* A15 V3Si: BLYP spin magnetic moment of V 0.00 μB
* Cs2Hg6S7 [P42nm]: MS2 calculated direct band gap 0.86 eV; vs lab value: band gap = 1.63 eV (single crystal, direct, undoped)
* LiCu3TiS4 [P-43m]: r2SCAN meta-GGA cell parameter a 5.475 Å; vs lab value: a = 5.506 Å (single crystal, 293 K, single-crystal X-ray diffraction)
* Li2WO3(TeO3) [P21/c], on the r2SCAN structure: QSGW with the vertex calculated bandgap energy 6.43 eV